With r²SCAN+U, we obtain for LiMnPu₂O₈ (space group Cmmm) a formation energy of -2.4 eV per atom. Calculations on BaTiIr (space group P4/nmm) with r2SCAN yield a formation energy of -0.5 eV per atom. Calculations on K₂MgHF₃ (space group Immm) with r2SCAN yield a formation energy of -2.6 eV per atom. Calculations on C₁₅H₂₃AlSi (space group P1̄) with r²SCAN+rVV10 yield a formation energy of -0.1 eV per atom. With r²SCAN+U, we obtain for Li₂TiV₂O₆ (space group P1̄) a formation energy of -2.7 eV per atom. Calculations on C24H20CuN14O6 (space group P-1) with r²SCAN+rVV10 yield a formation energy of 0.0 eV per atom. With r2SCAN, we obtain for CuAuSe₂S₂ (space group P2₁/m) a formation energy of -0.1 eV per atom. With r2SCAN, we obtain for NiGe (space group P4/nmm) a formation energy of -0.1 eV per atom. With r²SCAN+rVV10, we obtain for Sr₃BiP (space group Pm3̄m) a formation energy of -1.1 eV per atom. Calculations on C₁₁H₈N₂ (space group Cc) with r²SCAN+rVV10 yield a formation energy of 0.0 eV per atom. Calculations on Ta5GaAlSn (space group Fmmm) with r2SCAN yield a formation energy of -0.2 eV per atom. With r²SCAN+rVV10, we obtain for (HNO3)(XeF2) (space group Pnma) a formation energy of -0.6 eV per atom. With r²SCAN+rVV10, we obtain for Tl₂NpGeSe₄ (space group P2/m) a formation energy of -0.8 eV per atom. With r2SCAN, we obtain for Ti₃MoC₄ (space group I4/mmm) a formation energy of -0.8 eV per atom. Calculations on PrCd₂ (space group P6/mmm) with r2SCAN yield a formation energy of -0.4 eV per atom. Experiment gives it a formation enthalpy of -138 kJ/mol (powder, 298 K, solution calorimetry in liquid Sn). Calculations on Zr4Co3Al16 (space group P4/mmm) with r2SCAN yield a formation energy of -0.5 eV per atom. With r2SCAN, we obtain for Rh2PtGe (space group Cmcm) a formation energy of -0.3 eV per atom. Calculations on Fe4P3 (space group C2/m) with r2SCAN yield a formation energy of -0.3 eV per atom. With r²SCAN+U, we obtain for Li₂NpMo₂O₁₀ (space group P1̄) a formation energy of -2.3 eV per atom. With r2SCAN, we obtain for NaLiNb₂Se₄ (space group P3̄m1) a formation energy of -1.2 eV per atom. Calculations on La3CoBi (space group I4/mcm) with r²SCAN+rVV10 yield a formation energy of -0.5 eV per atom. With r²SCAN+U, we obtain for Na10Mn2O9 (space group P-1) a formation energy of -1.6 eV per atom. Calculations on BaZn₃(BO₃)₂F₂ (space group P3̄) with r2SCAN yield a formation energy of -2.5 eV per atom. With r2SCAN, we obtain for LiIn(SeO₄)₂ (space group C2/m) a formation energy of -1.2 eV per atom. With r2SCAN, we obtain for V₃Co₂Rh₃ (space group Pmmm) a formation energy of -0.2 eV per atom. With r²SCAN+rVV10, we obtain for C₁₃H₁₆N₂O₂ (space group Cc) a formation energy of -0.2 eV per atom. With r²SCAN+rVV10, we obtain for CsUSe3 (space group Pm-3m) a formation energy of -1.5 eV per atom. With r2SCAN, we obtain for Sc₆RuIn₅ (space group Cmmm) a formation energy of -0.5 eV per atom. Calculations on NbMnNiPt (space group Pmmm) with r2SCAN yield a formation energy of -0.4 eV per atom. With r2SCAN, we obtain for Mg4Pt2AlGe (space group P-6m2) a formation energy of -0.7 eV per atom. With r2SCAN, we obtain for La3Ag7Si4 (space group C2/m) a formation energy of -0.4 eV per atom. With r2SCAN, we obtain for Na₂LaNpO₆ (space group P2₁/c) a formation energy of -2.8 eV per atom.